Computed values

When tetragonal Nb₂W₃ [#139] is calculated with r2SCAN, the volume is 16.6 Å³/atom. We ran r2SCAN+rVV10 on C18H18N6O12 [P-1] and found that its volume is 9.7 Å³/atom. When orthorhombic Ti₃Au₂Al₃ [#47] is calculated with r2SCAN, the volume is 16.1 Å³/atom. When tetragonal RhZn₂Al [#139] is calculated with r2SCAN, the volume is 13.6 Å³/atom. We ran r2SCAN+rVV10 on C7H10N2O2 [P-1] and found that its volume is 8.3 Å³/atom. As measured, C7H10N2O2 (P-1) has a volume of 8.66 Å³/atom (150 K, diffraction). We ran r2SCAN on Y3Mg2In4 [C2/m] and found that its volume is 25.1 Å³/atom. When monoclinic Y₄Ga₂Ge₅ [#10] is calculated with r2SCAN, the volume is 21.2 Å³/atom. When cubic PdAgZn₄ [#216] is calculated with r2SCAN, the volume is 14.4 Å³/atom. We ran r2SCAN+rVV10 on orthorhombic Cs₂MgSiS₄ [#70] and found that its volume is 30.6 Å³/atom. We ran r2SCAN on orthorhombic Ca₅In₂Ga₂ [#64] and found that its volume is 29.4 Å³/atom. When orthorhombic DyMnB₄ [#55] is calculated with r2SCAN, the volume is 9.7 Å³/atom. We ran r2SCAN on monoclinic BaPb(CO₃)₂ [#15] and found that its volume is 15.0 Å³/atom. We ran r2SCAN on triclinic Ho₄Zr₃O₁₂ [#2] and found that its volume is 13.1 Å³/atom. When orthorhombic MoCr₅Ir₆ [#71] is calculated with r2SCAN, the volume is 13.8 Å³/atom. We ran r2SCAN on tetragonal Y₂CuAl₇ [#99] and found that its volume is 18.9 Å³/atom. We ran r2SCAN on FeNi2Al4 [R-3m] and found that its volume is 13.1 Å³/atom. We ran r2SCAN on SnP4O12 [C2/c] and found that its volume is 12.8 Å³/atom. When La4SnSbO [Cmcm] is calculated with r2SCAN+rVV10, the volume is 29.2 Å³/atom. When orthorhombic Ca₂Ir₂Ga [#71] is calculated with r2SCAN, the volume is 20.4 Å³/atom. When Y5MgCo2 [Immm] is calculated with r2SCAN, the volume is 26.3 Å³/atom. We ran r2SCAN+rVV10 on Ba3IrPt [R-3m] and found that its volume is 40.8 Å³/atom. We ran r2SCAN on monoclinic Ca₂TmTaO₆ [#14] and found that its volume is 12.8 Å³/atom. When cubic ZrFeCoGa [#216] is calculated with r2SCAN, the volume is 14.2 Å³/atom. When orthorhombic NbNiRhIr [#47] is calculated with r2SCAN, the volume is 13.9 Å³/atom. When rhombohedral RbNaTlSb [#160] is calculated with r2SCAN+rVV10, the volume is 36.5 Å³/atom. We ran r2SCAN+rVV10 on monoclinic RbK₂GeSe₃ [#12] and found that its volume is 32.0 Å³/atom. We ran r2SCAN+rVV10 on orthorhombic Sr₃In₄Bi₄ [#71] and found that its volume is 33.1 Å³/atom. We ran r2SCAN on Mg3CuAl3Ge2 [P-62m] and found that its volume is 17.2 Å³/atom. We ran r2SCAN on orthorhombic La₂PtCuSn₄ [#38] and found that its volume is 24.9 Å³/atom. We ran r2SCAN on tetragonal Pt₂NiIn [#123] and found that its volume is 15.2 Å³/atom. We ran r2SCAN+rVV10 on Rb2ZrSeS2 [Cmcm] and found that its volume is 31.2 Å³/atom. When orthorhombic Zr₆IrN₄ [#63] is calculated with r2SCAN, the volume is 14.3 Å³/atom.